Calculations on ZrWN₂ (zirconium tungsten nitride) (space group #187) with DFT (PBEsol) yield a N(E) within ~0.2 eV of EF of 0.386 states/eV per atom and an average Fermi velocity of 6.202 10⁵ m/s.

With DFT-LDA, we obtain for the (11-20) face of Nb₂C (niobium subcarbide) (space group #164) (d_slab = 12.5 Å) an E_vac − EF of 3.7 eV.

With DFT (PBEsol), we obtain for AuCuSn₂ intermetallic (space group #156) an a-axis lattice constant of 4.225 Å and a c-axis lattice parameter of 15.80 Å.

Calculations on the (110) surface of LiNiAl2 (space group Fm-3m) (6.2 Å film) with DFT (PBE) yield a surface energy per unit area of 1.2 J m⁻².

With DFT (PBEsol), we obtain for the (110) surface of L10 NiFe (space group P4/mmm) (8.9 Å film) a maximum atom-resolved spin moment of 2.957 μB.

Calculations on a sheet of Ta2Se5 (space group Pmmn) (1 layer) with DFT (PBE) yield a calculated energy gap of 0.8 eV.

Calculations on Sc3In2N5 (space group C2/m) with DFT (PBE) yield a Hill-averaged shear modulus GH of 110.9 GPa and an aggregate Young's modulus Y (VRH) of 276.6 GPa.

Calculations on the (001) surface of C49 TiSi2 (space group Cmcm) (3.6 Å film) with DFT (PBE) yield an E_vac − EF of 4.3 eV. Experimentally, TiSi2 (Fddd) has a work function of 4 eV (approximate mid-value of reported values).

With DFT (PBEsol), we obtain for PdNiGe₂ (palladium nickel germanide) (space group #11) an average volume per atom of 14 Å³/atom.

Calculations on InGaNAs(11-20) (space group #160) (d_slab = 7.2 Å) with DFT (PBEsol) yield a surface energy per unit area of 0.0 J m⁻².

Calculations on Ba3PbS2O10 (space group Cm) with SevenNet-l3i5 (machine-learned potential) yield an E_form of -2.1 eV/atom.

Calculations on HfGeTe₄ (space group #36) with r²SCAN+rVV10 yield a calculated largest Eg near the Fermi energy of 0.339 eV and a calculated ε(lowest unoccupied) − ε(highest occupied) of 0.339 eV. When HfGeTe4 (Cmc21) is measured, the optical gap is 0.6 eV (assuming an indirect gap, at room temperature, from a Tauc plot of absorption).